r2SCAN meta-GGA predicts that α-quartz-type gallium orthoarsenate (T = 600 K) has a median mean free path of heat-carrying phonons of 14 nm, a median v_g of heat-carrying phonons of 2.3 km/s and a median lifetime of the phonons responsible for heat conduction of 4.7 ps.
r2SCAN meta-GGA predicts that BeSiAsP (space group I212121) has a largest linear electro-optic coefficient of 0.96 pm/V, a largest EO figure of merit n³r of 26.7 pm/V and a largest n³r divided by the dielectric constant along the field of 2.60 pm/V.
r2SCAN meta-GGA gives Sr3In2Ge3O12 (space group Ia-3d) (at 600 K) a third-order force as a percentage of the second-order force for classical thermal displacements of 22, a four-phonon share of heat-carrying phonon scattering in per cent of 7 and a percentage of lattice thermal conductivity from wave-like tunnelling of 31.
r2SCAN meta-GGA gives CrB-type yttrium monosilicide a temperature coefficient of resistivity at 300 K of 0.39 % per K, an electrical resistivity at 77 K of 2.7 uOhm cm, a resistivity of a 8 nm nanowire along the most favorable of the three axes at 300 K of 17 uOhm cm, a current-weighted MFP at 300 K of 8.3 nm, a Drude relaxation time at 300 K of 14 fs and an electronic part of the thermal conductivity at 300 K derived from the electrical resistivity via the W–F law of 31 W m⁻¹ K⁻¹.
r²SCAN + SOC gives holes in Ba2SmNbO6 (space group Fm-3m) a Seebeck coefficient α for a doping density of 1e+18/cm³ at 300 K of 757 uV/K, a Seebeck coefficient α for a doping density of 1e+19/cm³ at 300 K of 558 uV/K, a Seebeck coefficient α for a doping density of 1e+20/cm³ at 300 K of 362 uV/K and a Seebeck coefficient α for a doping density of 1e+21/cm³ at 300 K of 175 uV/K.
Measurements on Zr (P6/mmm) find a bulk modulus of 104 GPa (ultrasonic interferometry at 6.9-10.9 GPa). r2SCAN meta-GGA gives omega-phase zirconium a pressure derivative of the highest mode frequency of 1.7 cm-1/GPa, a mode Grüneisen parameter γ(ω_max) of 1.10, a lowest mode Grüneisen constant from 50 cm-1 upwards of -0.2 and a K_0 of 97 GPa.
r²SCAN+U predicts that Ca2CrNbO6 (space group P21/c) (T = 600 K) has a lattice thermal conductivity of 3.8 W m⁻¹ K⁻¹, a κ_L (isotopically pure) of 3.8 W m⁻¹ K⁻¹, a lattice thermal conductivity at a grain size of 100 nm of 3.2 W m⁻¹ K⁻¹, a phonon thermal diffusivity of 1.1 mm²/s, a C_V of 3.36 MJ/(m³ K) and a heat-capacity-weighted anharmonic phonon linewidth as a percentage of frequency of 4.0.
r2SCAN meta-GGA gives AuIrS2 (space group R-3m) a distance to the convex hull of 0.0 meV/atom, a crystal binding energy relative to isolated atoms of 4.55 eV per atom, a density ρ of 9.79 g/cm3 and a formation energy with SOC of -0.431 eV per atom.
r2SCAN meta-GGA gives γ-lithium iodate a ν of the strongest IR band of 769 1/cm, a band strength A of the most intense IR absorption of 431 km/mol, a combined IR intensity of all vibrational modes of 2332 km/mol and a wavenumber of the highest-lying longitudinal polar phonon of 860 1/cm.
r²SCAN+U and HSE06 gives CaNiP2O7 (space group P-1) an optical dielectric constant of 2.87, an ionic part of the relative permittivity of 5.38, a RI of 1.69, a birefringence magnitude of 0.024, a reflectance in the transparent region below the gap of 0.066 and an electronic part of the polarisability (α_el) of 11.4 Å³ per formula unit.
r²SCAN + SOC predicts that holes in KC3O3 (space group Fddd) (remark: The undoped crystal's own electrons and holes change the coefficient by 10 μV/K or more up to 10¹⁸ per cm³ at 900 K, and the second set's often at heavier doping and lower temperature too. Those values hang on the gap, and on giving electrons and holes the same relaxation time. r2SCAN usually makes a gap too narrow. HSE06 gives these bands a gap of 1.79 eV; The holes are so heavy that they may hop rather than move in bands, which the calculation assumes) has a Seebeck coefficient α for a doping density of 1e+18/cm³ at 300 K of 727 uV/K, a Seebeck coefficient α for a doping density of 1e+19/cm³ at 300 K of 529 uV/K, a Seebeck coefficient α for a doping density of 1e+20/cm³ at 300 K of 331 uV/K and a Seebeck coefficient α for a doping density of 1e+21/cm³ at 300 K of 135 uV/K.
r²SCAN+rVV10 gives BaMgSbF (space group P4/nmm) an enthalpy of formation of -2.22 eV per atom.